## Zr2CO [P4/mmm]
DFT (LDA) results
remark: doubtful: it includes the strain energy of another functional's geometry
formation energy from the elements: -2.0 eV atom⁻¹

## SbPbPO6 [P312]
DFT (PBE) results
Debye temperature derived from elastic moduli: 396.9 K

## InAlSb2 [P3m1], on the lattice of GaAlSb2
DFT (PBEsol) results
direction-averaged hole mass mh (harmonic mean): 0.161 m_e

## PbZnSeTe [P3m1]
WC results
wavenumber of the lowest-lying optical phonon at the Brillouin zone centre (negative if imaginary): 19.31 1/cm

## CaZnPI [R3m]
PW91+U results
computed Eg: 1.6 eV

## KInP2S7 [C2]
PET-OMat-S (machine-learned potential) results
average volume per atom: 27 Å³ per atom
expt.: volume 24.74 Å³/atom (diffraction)

## TiSi3C4 [P3m1], -4.5% [11-20] uniaxial strain
PET-OMAD-S (machine-learned potential) results
average volume per atom: 11 Å³ per atom

## Ni3Sn-type La3Al
DFT (PBE) results
electronic DOS in a window of about ±0.2 eV centered on the Fermi energy: 1.216 states/eV per atom